compound & space group & case & theory & remark & result & measured \\
\hline
Pb4Te3S & Pm-3m & - & mBJ & - & computed E$_{gap}$ 0.34 eV & - \\
B3 aluminum arsenide & - & P = 1.5 GPa & GGA-PBEsol & without LO-TO splitting & highest-frequency Γ mode without LO–TO splitting 362 cm^-1 & AlAs (zinc blende, F-43m) at ambient pressure: highest zone-centre phonon = 363 cm⁻¹ (Raman) \\